compound  space group  system  functional  remark  result  experiment
Hf3TaC4  I4/mmm, no. 139  -  r²SCAN  -  resistivity from phonons at 300 K (in the basal plane) 15.89 μΩ cm; resistivity from phonons at 300 K (along c) 13.86 μΩ cm; electron-phonon coupling constant λ 0.404; electrons' mean free path at 300 K 10.14 nm  -
AgBi3S6  P-1, no. 2  -0.8% uniaxial deformation along [010]  optPBE-vdW  -  lowest optical phonon at the zone centre (negative if imaginary) 29.09 cm⁻¹  -
TaRhPtZn  I-4m2  -  HSE06  -  volume 15 Å³/atom  -
beta-gallium(II) selenide  -  +2% biaxial strain in (10-10), no Poisson relaxation  PET-OMat-S+D3(BJ) (machine-learned potential)  without LO-TO splitting  top optical phonon 295 cm-1  unstrained GaSe (hexagonal layered (beta), P63/mmc): highest zone-centre phonon 306.4 cm⁻¹ (single crystal, Raman scattering)
KMg2GaO4  I-42m, no. 121  -  LDA  -  calculated band gap 2.8 eV  -
Sr2TiNbO6  I4/m, no. 87  uniaxial [110] strain of +3%, laterally clamped  MACE-MPA-0 (machine-learned potential)  -  energy relative to the unstrained cell 9.495 meV/atom; uniaxial stress, positive in tension 7.488 GPa  -
Ti2MoPt  Fm-3m  on the lattice of Hf2MoPt  r²SCAN  -  mean distance to the nearest neighbour 2.849 Å; mean distance from the Ti site to its 8 nearest neighbours 2.849 Å  -
Cu2Al2Te3Se  C2, no. 5  -  PBEsol  -  hole mass (harmonic mean over directions) 0.244 m_e; shear modulus (Hill average) 26.44 GPa; Young's modulus (Hill average) 69.32 GPa; highest zone-centre vibration of the computed cell 334.0 cm⁻¹; Poisson's ratio (Hill average) 0.311; longitudinal speed of sound in a polycrystal 4.278 km/s  -